When LuAgOSe (P4/nmm) is calculated with r2SCAN+D4, the cell volume per atom is 17.5 Å^3/atom. We ran HSE06 on Ba2Ag2BeS4 (Fddd) and found that its calculated energy gap is 2.67 eV. We ran r2SCAN on tetragonal Tl₂OsFeSc₄ (P4/mmm) and found that its largest local moment is 2.37 μ_B, its μ0M is 0.08 T, its magnitude of the spin polarization at the Fermi level is 14 % and its energy of the lowest non-ferromagnetic order relative to the ferromagnetic state is 15 meV per magnetic atom. When Cu2AlBS4 (Pmn21) is calculated with r2SCAN, the cell volume per atom is 16.1 Å^3/atom. We ran PBE on hexagonal AuErGe (P6₃mc) and found that its ρ_calc is 11.64 g/cm³, its energy relative to the most stable decomposition products is -75 meV atom⁻¹ and its N(EF) is 0.14 per eV per atom. When tetragonal BaLiSF (P4/nmm) is calculated with HSE06, the cell volume per atom is 19.9 Å^3/atom. When monoclinic NbTiCsO₅ (C2/m) is calculated with r2SCAN, the enthalpy of formation is -2.97 eV/atom. We ran r2SCAN on orthorhombic MoNb₃ (Cmmm) and found that its cell volume per atom is 17.4 Å^3/atom. When tetragonal Fe₄TiP₂ (P4₂/mnm) is calculated with r2SCAN, the ρ_calc is 6.44 g/cm³, the energy relative to the most stable decomposition products is 90 meV atom⁻¹, the atomization energy per atom is 4.79 eV/atom and the N(EF) is 0.64 per eV per atom. We ran r2SCAN on rhombohedral Bi₁₁Cd₆Mg₉Pm (R3m) and found that its enthalpy of formation is -0.24 eV/atom. We ran r2SCAN on K5InSn3 (P21/m) and found that its total magnetic moment per atom is 0.00 Bohr magnetons per atom. We ran PBE on hexagonal SnNi₂Sc (P6₃/mmc) and found that its enthalpy of formation is -0.53 eV/atom. We ran r2SCAN+U on monoclinic WTiCl₆ (C2) and found that its enthalpy of formation is -1.47 eV/atom. When tetragonal TiNa₂N₂ (I4̄2d) is calculated with HSE06, the cell volume per atom is 13.8 Å^3/atom. When monoclinic ordered Cs₀.₅K₀.₅Si (C2/c) is calculated with r2SCAN, the total magnetic moment per atom is 0.00 Bohr magnetons per atom. We ran r2SCAN+rVV10 on monoclinic La₅Ge₃ (C2/m) and found that its cell volume per atom is 29.8 Å^3/atom. When CsK2Au3Bi2 (C2/m) is calculated with r2SCAN+rVV10, the cell volume per atom is 33.9 Å^3/atom. We ran r2SCAN on tetragonal Al₂Au₂Eu (P4/nmm) and found that its largest local moment is 6.82 μ_B, its μ0M is 0.00 T, its magnitude of the spin polarization at the Fermi level is 0.0 % and its energy of the lowest non-ferromagnetic order relative to the ferromagnetic state is -11 meV per magnetic atom. When hexagonal TaNaS₂ (P6₃/mmc) is calculated with HSE06, the calculated energy gap is 1.04 eV. When RuIrO4 (I41md) is calculated with r2SCAN, the enthalpy of formation is -1.08 eV/atom. We ran r2SCAN+rVV10 on La3Ag3As4 (R-3m) and found that its total magnetic moment per atom is 0.00 Bohr magnetons per atom. When tetragonal CrKTe (P4/nmm) is calculated with r2SCAN, the enthalpy of formation is -0.64 eV/atom. We ran r2SCAN+U on monoclinic Fe₃O₅ (C2/c) and found that its ρ_calc is 4.99 g/cm³, its energy relative to the most stable decomposition products is 88 meV atom⁻¹ and its N(EF) is 0.01 per eV per atom. We ran r2SCAN on orthorhombic Lu₃O₄Cl (Cmcm) and found that its ρ_calc is 8.97 g/cm³, its energy relative to the most stable decomposition products is 48 meV atom⁻¹ and its atomization energy per atom is 6.84 eV/atom. We ran r2SCAN+U on Lu3CrO6 (Ia-3) (remark: the magnetic order is undecided) and found that its largest local moment is 2.54 μ_B, its μ0M is 0.27 T and its energy of the lowest non-ferromagnetic order relative to the ferromagnetic state is 0.0 meV per magnetic atom. We ran r2SCAN on triclinic Co₂NiCa₄O₉ (P1) and found that its cell volume per atom is 11.4 Å^3/atom. When rhombohedral Pb₂AgNaF₆ (R3) is calculated with HSE06, the calculated energy gap is 4.75 eV. When monoclinic lithium orthotantalate (C2/m) is calculated with r2SCAN, the calculated minimum direct band gap is 3.24 eV. When Li3TaO4 (alloy, Fm-3m) is measured, the smallest direct gap is 4.95 eV (diffuse reflectance). We ran DD-r2SCANH with spin-orbit coupling on orthorhombic PbCs₂O₃ (Cmcm) and found that its offset of the lowest direct gap above the band gap computed with DD-r²SCANH is 0.01 eV. When Y2Co15Al2 (R-3m) (transition: Curie) is calculated with PBE force theorem, the Weiss constant θ from force-theorem Jij is 1137 K, the magnon bandwidth W (force theorem) is 675 meV and the force-theorem spin wave stiffness coefficient is 615 meV Å². When orthorhombic Ni₄Hf₃Si₄ (Immm) is calculated with r2SCAN, the cell volume per atom is 13.8 Å^3/atom. We ran r2SCAN+rVV10 on trigonal Ta₉B₃As₅Te₂ (P3m1) and found that its E_exf is 26.6 meV Å⁻².